{"formula": "Ti2MoAu", "sg": "Fm-3m", "case": "(110) surface, 11.1 Å film", "xc": "TM", "density of states within about 0.2 eV of the Fermi level [states/eV per atom]": 0.826}
{"formula": "Li2UN2", "sg": "P-3m1", "case": "(11-20) surface, 3.4 Å film", "xc": "DFT (PBEsol)", "work function [eV]": 2.60}
{"formula": "Ca3Sn", "sg": "P63/m", "case": "(10-11) surface, 12.4 Å film", "xc": "PBEsol+D3(BJ)", "density of states within about 0.2 eV of the Fermi level [states/eV per atom]": 0.625}
{"formula": "potassium tantalum arsenide K7TaAs4", "sg": "No. 31", "case": "v_As^{0} center (8-fold site), 24-atom cell", "xc": "r2SCAN meta-GGA", "net spin moment of the cell [μB]": 1, "largest spin moment on one atom [μB]": 0.276}
{"formula": "Al4CO4", "sg": "No. 36", "case": "Se_C center, 1 in 6", "xc": "HSE06 hybrid DFT", "lattice constant a [Å]": 5.666, "lattice constant b [Å]": 8.763, "lattice constant c [Å]": 9.386, "mean distance from the doped site to its 4 nearest neighbours [Å]": 2.408, "change in volume per atom [%]": 4.458}
{"formula": "Ba-Au compound Ba2Au", "sg": "No. 139", "case": "v_Au^{0} center, 27-atom cell", "xc": "HSE06 hybrid DFT", "density of states within about 0.4 eV of the Fermi level [states/eV per atom]": 0.839}
{"formula": "alpha-MoB2", "sg": "P6/mmm", "case": "Y substituting for Mo, 1 in 8", "xc": "MACE-MPA-0 (machine-learned potential)", "substitution energy [eV]": -1.29}
{"formula": "Zn-Sn compound ZnSn4", "sg": "No. 68", "xc": "r2SCAN meta-GGA", "volume [Å³ per atom]": 25.3}
{"formula": "Co-Ir-Pt-Al compound CoIrPt4Al8", "sg": "No. 12", "xc": "MACE-MPA-0 (machine-learned potential)", "shear modulus (Hill average) [GPa]": 74.60, "Young's modulus (Hill average) [GPa]": 195.1, "highest zone-centre vibration of the computed cell [cm⁻¹]": 344.3, "energy of mixing from CoPt2Al4 and IrPt2Al4 in the R-3m structure [meV/atom]": -1.558, "Poisson's ratio (Hill average)": 0.308, "longitudinal speed of sound in a polycrystal [km/s]": 5.253}
{"formula": "Ta2AlC MAX phase", "sg": "No. 194", "case": "Zr_Ta center, 6.25% Zr", "xc": "r2SCAN meta-GGA", "lattice constant a [Å]": 3.087, "lattice constant c [Å]": 13.98, "mean distance from the doped site to its 3 nearest neighbours [Å]": 2.255, "change in volume per atom [%]": 1.093}
{"formula": "Ir-Ni compound Ir3Ni", "sg": "No. 187", "case": "Ni_Ir^{0} center (next to 9 Ir and 3 Ni), 36-atom cell, Ir-rich", "xc": "r2SCAN+SOC", "remark": "doubtful: it includes the strain energy of another functional's geometry", "formation energy [eV]": -0.26}
{"formula": "Mo-Cr compound MoCr", "sg": "No. 65", "case": "(010) surface plane, 8.5 Å film", "xc": "DFT (PBEsol)", "mean distance to the nearest neighbour [Å]": 2.491, "distance between the film's outermost nuclei [Å]": 6.499, "shortest distance between two atoms [Å]": 2.404}
{"formula": "Rh2Zn4GeSi", "sg": "No. 187", "xc": "PET-OMat-S (machine-learned potential)", "formation energy [eV per atom]": -0.35}
{"formula": "hafnium titanium nitride HfTiN2", "sg": "No. 166", "case": "(11-20) surface plane, 4.6 Å film", "xc": "r2SCAN+SOC", "calculated band gap [eV]": 0.00}
{"formula": "Ag-Cu compound Ag2Cu", "sg": "No. 123", "case": "Ag_Cu^{0} center, 24-atom cell, Ag-rich", "xc": "r2SCAN+D3(BJ)", "formation energy [eV]": 0.23}
{"formula": "Mg-Ga compound Mg7Ga4", "sg": "No. 187", "case": "Mg_i^{0} center, 33-atom cell, Mg-rich", "xc": "DFT (PBEsol)", "formation energy [eV]": 0.56}
{"formula": "Co7Ge3", "sg": "C2/m", "xc": "DFT (PBEsol)", "density of states within about 0.2 eV of the Fermi level [states/eV per atom]": 1.081, "spin polarisation near the Fermi level [%]": -19.47, "shear modulus (Hill average) [GPa]": 88.26, "Young's modulus (Hill average) [GPa]": 233.3, "largest spin moment on one atom [μB]": 0.968, "Poisson's ratio (Hill average)": 0.322}
{"formula": "Al4P3As", "sg": "No. 38", "case": "P_Al^{0} center (site 1 of 5), 32-atom cell", "xc": "r2SCAN+D4", "calculated widest gap near the Fermi level [eV]": 0.837, "calculated gap between filled and empty levels [eV]": 0.000}
{"formula": "strontium copper manganese germanide SrCuMnGe2", "sg": "No. 119", "case": "(100) surface plane, 6.3 Å film", "xc": "HSE06 hybrid DFT", "magnetic moment [μB per atom]": 0.75}
{"formula": "rock-salt CuO", "xc": "DFT (PBEsol)", "volume [Å³ per atom]": 9.1, "measured": "CuO (C2/c): volume 10.11 Å³/atom (diffraction)"}
{"formula": "Ba-Zn-In compound Ba5ZnIn2", "case": "(010) thin film, about 7 Å thick (on the ordered crystal's own axes), with La for the outermost Ba", "xc": "WC", "density of states within about 0.2 eV of the Fermi level [states/eV per atom]": 1.373}
{"formula": "ZnSiSbAs", "sg": "No. 24", "xc": "PBEsol+U", "transverse speed of sound in a polycrystal [km/s]": 2.679, "elastic Debye temperature [K]": 307.1}
{"formula": "HgZn4STe4", "sg": "Imm2", "case": "(100) surface, 8.5 Å film", "xc": "r2SCAN meta-GGA", "ionization energy [eV]": 5.61}
{"formula": "Pt5PdTe9S3", "sg": "No. 8", "xc": "rev-vdW-DF2", "density of states within about 0.4 eV of the Fermi level [states/eV per atom]": 0.364, "energy of mixing from Pt5PdS12 and Pt5PdTe12 in the C2/m structure [meV/atom]": 38.51}